Calculated properties

## monoclinic Hg3Tl2Se4 (C2/c, no. 15)
HSE06+D3 results
computed band-gap energy: 1.62 eV
measured: optical gap = 1.57 eV (at an unstated temperature)

## orthorhombic Ag2NaSI (Amm2, no. 38)
HSE06 results
computed band-gap energy: 1.17 eV

## orthorhombic AuNaCO3 (Pnma, no. 62)
r²SCAN results
computed band-gap energy: 1.66 eV

## monoclinic BiF5 (C2/c, no. 15)
HSE06 results
computed band-gap energy: 3.77 eV

## hexagonal ZrAs (P63/mmc, no. 194)
r2SCAN+rVV10 results
computed band-gap energy: 0.00 eV

## β-BiAsO4
GGA-PBE results
computed band-gap energy: 2.84 eV

## hexagonal SnLiF3 (P63mc, no. 186)
HSE06+D3 results
computed band-gap energy: 5.45 eV

## AlCrSbO6 (P42nm)
r2SCAN+U results
computed band-gap energy: 0.75 eV

## Hg4F9 (P-42m)
HSE06 results
computed band-gap energy: 0.00 eV

## tetragonal Ba3TeF4 (P4/mmm, no. 123)
r2SCANh results
computed band-gap energy: 3.34 eV

## CrVO4-type TiSiO4
r²SCAN results
computed band-gap energy: 2.08 eV

## rhombohedral TmOF (R-3m, no. 166)
r²SCAN results
remark: 4f levels left out
computed band-gap energy: 5.82 eV